With vdW-DF-C09, we obtain for SnGeBi4Te8 [Cm, #8] a volume of 33 Å³ per atom. With DFT (PBEsol), we obtain for ScZr4TiGe4 [P4/m] an elastic constant C33 of 201.2 GPa, an elastic constant C44 of 106.8 GPa, a Poisson's ratio (Hill average) of 0.239, a longitudinal speed of sound in a polycrystal of 5.954 km/s, a transverse speed of sound in a polycrystal of 3.489 km/s and an elastic Debye temperature of 435.6 K. With DFT (PBEsol), we obtain for MnPd2Li [Fm-3m, #225] (in the MnPd2Ga lattice) a net moment of 1.1 μB per atom. With MS0, we obtain for Nb3CrAl2B2 [P3m1, #156] an energy of formation of -0.3 eV per atom. With hybrid DFT (HSE06), we obtain for CaPb2Hf3O9 [Cmmm] (at 4.5 GPa) a calculated band gap of 4.3 eV. Calculations on HfFe4Pt [F-43m, #216] (ferromagnetic alignment) with hybrid DFT (HSE06) yield a net moment of 1.8 μB per atom. Calculations on Au5Si [C2/m, #12] with DFT (r2SCAN) yield a density of 15.77 g/cm³, a lattice constant a of 9.773 Å, a lattice constant c of 5.923 Å, a β of the conventional cell of 118.0 ° and a mean distance from the Au site to its 12 nearest neighbours of 3.013 Å. With HSE06+D3, we obtain for C5FeO5 [C2/c, #15] a lattice constant a of 11.72 Å, a lattice constant b of 6.742 Å, a lattice constant c of 9.312 Å, a density of 1.861 g/cm³, a mean distance to the nearest neighbour of 1.202 Å and a β of the conventional cell of 108.1 °. Experiment gives it a = 11.71, b = 6.8, c = 9.28 Å (X-ray diffraction, on the paper's own axes). With DFT (PBEsol), we obtain for Hf2Ti2NbN5 [R-3m, #166] ((0001)-plane biaxial strain: +2.4%) a density of states within about 0.2 eV of the Fermi level of 0.377 states/eV per atom, an energy relative to the unstrained cell of 17.95 meV/atom and a mean in-plane stress, positive in tension of 11.05 GPa. With DFT (PBEsol), we obtain for Cr5Ru3 [Cmmm, #65] (in the Cr5Fe3 lattice) a density of states within about 0.2 eV of the Fermi level of 0.979 states/eV per atom, a shear modulus (Hill average) of 137.8 GPa, a Young's modulus (Hill average) of 376.2 GPa, a Poisson's ratio (Hill average) of 0.365, a longitudinal speed of sound in a polycrystal of 7.792 km/s and a transverse speed of sound in a polycrystal of 3.592 km/s. With PET-MAD-S 1.6 (machine-learned potential), we obtain for InGaPSb [P2221, #17] an energy of formation of -0.3 eV per atom. With r2SCAN+rVV10, we obtain for Pb5SnS5Te [P3m1, #156] ((0001)-plane biaxial strain: -1.5%) an energy relative to the unstrained cell of 2.870 meV/atom and a mean in-plane stress, positive in tension of -1.034 GPa. Calculations on LiSc2BiO6 [R3, #146] ((0001)-plane biaxial strain: -1.5%) with PET-OMAD-S (machine-learned potential) yield a volume of 12 Å³ per atom. Calculations on Ta3Zr2CN4 [P3m1] with r2SCAN+SOC yield a volume of 11 Å³ per atom. Calculations on Cu2Se3 [Cmcm] (+2.4% biaxial strain in the (010) plane) with r2SCAN+rVV10 yield a lattice constant a of 6.445 Å, a lattice constant b of 12.45 Å, a lattice constant c of 5.409 Å, a density of 5.573 g/cm³, a mean distance to the nearest neighbour of 2.415 Å and a shortest distance from Cu to its first shell of neighbours of 2.454 Å. With DFT (PBEsol), we obtain for V6IrCo [I4/mmm] a density of states within about 0.2 eV of the Fermi level of 1.052 states/eV per atom, a spin polarisation near the Fermi level of 16.46 % and a largest spin moment on one atom of 0.713 μB.